DFT results

AlGeTa₄ (I422) | PET-OMat-S (machine-learned potential) | volume 17.1 Å³ per atom
Pd₃PtSi₄Ti₂Zr₂ (Fmm2) | r²SCAN+D3(BJ) | energy of formation -0.84 eV per atom
rhombohedral LiNbO₃ (R3c), +1.2% shear strain between [0001] and [1-100] | HISS | calculated smallest direct gap 5.833 eV [expt.: unstrained LiNbO3 (R3c): smallest direct gap = 4.12 eV (optical absorption)]
Ag₂Tl (Cm) | WC | density of states within about 0.2 eV of the Fermi level 0.390 states/eV per atom
Ag2NaLiZn2Se4 (C222), on the lattice of K2NaLiZn2Se4 | r²SCAN | calculated band gap 0.50 eV
CaMgPd₂Si₂ (P3̄m1), on the lattice of CaMgPd2Ga2 | GGA-PBEsol | resistivity at 300 K 19.6 μΩ cm
CrRu2In (R-3m) | LDA (remark: not the ground state) | density of states within about 0.4 eV of the Fermi level 0.959 states/eV per atom | largest spin moment on one atom 1.383 μB
HgMoO₆Sr₂ (I4/m) | r²SCAN+D3(BJ) | volume 13.8 Å³ per atom
AtIPb (Cm) | LDA | mean electron mass 0.22 electron masses
ordered Mg₀.₅Zn₀.₅S (I4̄2d) | GGA-PBEsol | calculated band gap 2.68 eV
GeO₃Zn (Amm2) | GGA-PBEsol | volume 14.3 Å³ per atom
AlFeMn₂ (P4/mmm) | GGA-PBEsol (remark: doubtful) | density of states within about 0.4 eV of the Fermi level 0.924 states/eV per atom
BGaTa₂ (R3m) | GGA-PBEsol | volume 14.7 Å³ per atom
TaWAl2 (Pm) | HSE06 | transverse speed of sound in a polycrystal 2.836 km/s | elastic Debye temperature 375.3 K
AlCu₂Ni₂ (I4/mmm), -2% biaxial strain in the (001) plane | r²SCAN+rVV10 | density of states within about 0.2 eV of the Fermi level 0.386 states/eV per atom | energy relative to the unstrained cell 1.823 meV/atom | mean in-plane stress, positive in tension -0.744 GPa
K2MnF2Cl4 (I4/mmm) | GGA-PBEsol (remark: doubtful) | hole mass (harmonic mean over directions) 1.230 m_e
NiSb2 (Fm-3m), on the lattice of PtSb2 | r²SCAN | density of states within about 0.2 eV of the Fermi level 0.403 states/eV per atom | mean Fermi velocity 5.641 10⁵ m/s | largest spin moment on one atom 0.000 μB
ordered CdSe₀.₇₅Te₀.₂₅ (Cmmm) | HSE12 | calculated band gap 0.00 eV
Al₂GaN₅Sc₂ (C2) | HSE06 | density 3.894 g/cm³ | mean distance to the nearest neighbour 1.944 Å | lattice constant a 10.22 Å | lattice constant b 4.603 Å | lattice constant c 7.228 Å | β of the conventional cell 134.6 °
Al₂Cu₃Ti (P4/mmm) | GGA-PBEsol | lowest optical phonon at the zone centre (negative if imaginary) 117.7 cm⁻¹
CoHf₄Ru (I422) | r²SCAN+rVV10 | density of states within about 0.2 eV of the Fermi level 0.804 states/eV per atom
W2S5O (C2/m) | HSE06 (remark: doubtful: it relaxed to a cell whose proportions differ from the given one's by over 8%) | highest zone-centre vibration of the computed cell 706.6 cm⁻¹ | energy of mixing from WO3 and WS3 in the P4/nmm structure 15.43 meV/atom
MgSe₂ (R3̄m), +3.6% biaxial strain in the (0001) plane, other dimensions held | HSE06 (remark: without LO-TO splitting) | top optical phonon 285 cm⁻¹
AsBi₃Sn₂Zn₂ (C2) | GGA-PBEsol | energy of formation 0.06 eV per atom